Benchmark for Cs2K4Fe2O5 (C2/m)

Volume: experiment: 21.66 Å³/atom (diffraction) | calculated: r²SCAN+U 21.21 Å³/atom; GGA-PBE 21.91 Å³/atom; r²SCAN 21.06 Å³/atom